| Crystal | Symmetry | Case | Method | Result | observed |
|---|---|---|---|---|---|
| Mg$_{3}$Ba$_{3}$Sb$_{2}$AsH$_{3}$ | R3 | - | TM | direction-averaged hole mass m$_{h}$ (harmonic mean) 0.518 mₑ | - |
| Ge$_{5}$Si | I-4m2 | +0.8% isotropic strain within the (001) plane | PET-MAD-S 1.6 (machine-learned potential) | average volume per atom 23 Å3/atom | - |
| ordered CaHf$_{0.5}$Zr$_{0.5}$Sb$_{0.5}$P$_{1.5}$ | Pm | at 1 gigapascals | HSE06 | calculated band gap E$_{g}$ 0.0 eV | - |
| ordered In$_{0.125}$Ga$_{0.375}$Al$_{0.5}$N | R3m | - | PBEsol | softest optical mode frequency at q = 0 (negative if unstable) 54.34 cm^-1 | - |
| InZnAg$_{2}$La | Cmcm | - | PBEsol | D$_{calc}$ 8.045 g/cm³; average nearest-neighbor distance 2.705 angstrom; lattice parameter along the a axis 6.713 angstrom; cell length b 9.829 angstrom; unit cell dimension c 6.692 angstrom; mean Zn–neighbor distance (5 nearest neighbors) 2.553 angstrom | - |
| ZnPtAuSc | F-43m | - | LAK | average volume per atom 18 Å3/atom | - |
| Rh$_{2}$RuLaB | P4/mmm | using the ScRuRh$_{2}$B cell parameters | OFR2 | average DOS within approximately ±0.2 eV of the Fermi level 0.607 states/eV per atom | - |
| Ni3Sn | I4/mmm | - | r2SCAN | electron-phonon resistivity at 300 K 7 μΩ-cm | Ni3Sn (P63/mmc): resistivity 6.5 μΩ cm (single crystal, 300 K, resistivity with current along c) |